DFT results

Ta₃Mo₅ in R32 by EAM (force field) → atomic volume 17.1 A^3/atom
ordered Hg₀.₂Mg₀.₈S₀.₂Se₀.₈ in R3m by HSE06 → atomic volume 26.2 A^3/atom
MoS₂ in P6̄m2, +1.5% equibiaxial strain in (0001) by r2SCAN+D3(BJ) → atomic volume 18.9 A^3/atom [observed: unstrained MoS2 (R3m): volume 17.73 Å³/atom (diffraction)]
Fe₄Pt₄Ni in I4/mmm by PBEsol → atomic volume 13.1 A^3/atom
ordered InMo₀.₅W₀.₅N₃ in R3 by PBEsol → atomic volume 12.0 A^3/atom
ZrIn₃ in I4/mmm by PBEsol → atomic volume 21.8 A^3/atom
Ta₂Nb₇ in C2/m, at 8 GPa by r2SCAN+rVV10 → atomic volume 17.2 A^3/atom
MnTiVO4 in Cm, +1.6% biaxial strain in the (010) plane by MACE-MPA-0 (machine-learned potential) → atomic volume 11.6 A^3/atom
Ga₃AlBN₅ in R3m by PET-OMAD-S (machine-learned potential) → atomic volume 10.1 A^3/atom
Ti₅Al in Cmmm, +1.6% equibiaxial strain in (001) by PET-MAD-S 1.6 (machine-learned potential) → atomic volume 17.1 A^3/atom
NaAlSiSe₄ in I4̄ by SevenNet-l3i5 (machine-learned potential) → atomic volume 28.3 A^3/atom
VWB₄ in Pmmm, +2% uniaxial deformation along [100] by r²SCAN → atomic volume 8.4 A^3/atom